Within revPBE, cubic BaSrTi2O6 (BST50) [Fm-3m] is found to have a theoretical VBM–CBM gap of 1.8 eV. Experimentally, Ba0.5Sr0.5TiO3 (alloy, Pm-3m) has an optical gap of 3.96 eV (film).
Within HISS, cubic KB6 (potassium hexaboride) [Pm-3m] (geometry: r2SCAN) is found to have a theoretical VBM–CBM gap of 0.0 eV.
orthorhombic CsPbI2Br [Pnma] was studied in vdW-DF-cx, where its theoretical VBM–CBM gap equals 1.8 eV.
Within revPBE+D3, tetragonal cesium superoxide [I4/mmm] is found to have a theoretical VBM–CBM gap of 0.0 eV.
Within DFT (LDA), orthorhombic Cs2MgGe3Se8 [P212121] is found to have a theoretical VBM–CBM gap of 1.3 eV. Experimentally, it has a band gap of 2.04 eV (orthorhombic).
SrTa2O6 [Pnma] (on the r2SCAN structure) was studied in hybrid DFT (HSE06), where its theoretical VBM–CBM gap equals 4.9 eV. Experiment gives it a band gap of 4.4 eV (powder, diffuse-reflection absorption spectroscopy).
Within B3LYP, spinel LiTi2O4 [Fd-3m] is found to have a theoretical VBM–CBM gap of 0.8 eV.
Within PBEsol+DMFT at 600 K with a fixed double counting, paramagnetic, iridarsenite (iridium diarsenide) (geometry: r2SCAN) is found to have a theoretical VBM–CBM gap of 0.8 eV. Measurements on it find an optical gap of 1.0 eV (arsenopyrite type, powder, 298 K, approximate value, diffuse reflectance).